When Ti2Se2STe (P3m1) (at 4 GPa) is calculated with LDA, the average volume per atom is 20 Å³ per atom.
When ordered Hf0.625Zr0.375Si (C2) is calculated with PBE, the near-Fermi-level density of states (DOS, window half-width ≈ 0.4 eV) is 0.319 states/eV per atom.
When La3Al3N2O6 (Cm) (+1.5% uniaxial strain along [010]) is calculated with PBEsol, the average volume per atom is 15 Å³ per atom.
When Pt3Au (Pm-3m) (on the lattice of Fe3Au) is calculated with PBEsol (remark: doubtful), the near-Fermi-level density of states (DOS, window half-width ≈ 0.2 eV) is 0.870 states/eV per atom and the longitudinal acoustic velocity (polycrystalline average) is 5.813 km/s.
We ran r2SCAN on Fe2Ni (I4/mmm) (started as Fmmm) and found that its average volume per atom is 11 Å³ per atom.
We ran r2SCAN on ordered GeSe0.5Te0.5 (P4/mmm) and found that its minimum optical phonon frequency ω_min at the Γ point (imaginary modes negative) is -128.0 cm⁻¹.
In the lab, unstrained ZrO2 (tetragonal, P42/nmc) shows a highest zone-centre phonon of 648 cm⁻¹ (powder, Raman spectroscopy). We ran PBE on ZrO2 (P42/nmc) (+1.5% biaxial strain in the (110) plane) (remark: without LO-TO splitting) and found that its highest-frequency Γ mode without LO–TO splitting is 609 cm⁻¹.
We ran PET-OMat-S (machine-learned potential) on Nb2CN (P3m1) (+1.2% uniaxial strain along [1-100]) and found that its average volume per atom is 14 Å³ per atom.
When La2PdAuSi4 (Amm2) (on the lattice of La2PdCoSi4) is calculated with PBEsol, the near-Fermi-level density of states (DOS, window half-width ≈ 0.2 eV) is 0.503 states/eV per atom.
We ran PBE+SOC on an isolated sheet of gallium(II) sulfide (GaS) (+1.5% uniaxial strain in its plane, at right angles to a shortest lattice vector, other dimensions held) and found that its calculated VBM–CBM gap is 2.4 eV.
When GaAlAs2 (Cm) (-1.6% biaxial strain in the (100) plane) is calculated with PBEsol, the average volume per atom is 22 Å³ per atom.
When Ga2AlAs2Sb (P3m1) (+0.5% uniaxial strain along [11-20]) is calculated with PBEsol (remark: without LO-TO splitting), the highest-frequency Γ mode without LO–TO splitting is 330 cm⁻¹.
When iron cobalt boride (FeCoB) (Ima2) (+1.5% biaxial strain in the (001) plane, other dimensions held) is calculated with PBEsol, the net spin moment is 1.0 Bohr magnetons per atom.
We ran r2SCAN on cobalt nickel silicide (CoNi2Si6) (P-3m1) and found that its near-Fermi-level density of states (DOS, window half-width ≈ 0.2 eV) is 0.165 states/eV per atom.
We ran rigid-ion Morse (force field) on BaSrZr2O6 (Fmm2) (remark: doubtful: the cells may differ in a second way, such as a distortion that only some of them made, so their differences needn't come from the stated change) and found that its average volume per atom is 15 Å³ per atom.
We ran PBE on ordered Ta0.375Nb0.625N (Imm2) (+1.2% uniaxial strain along [001]) and found that its average volume per atom is 11 Å³ per atom.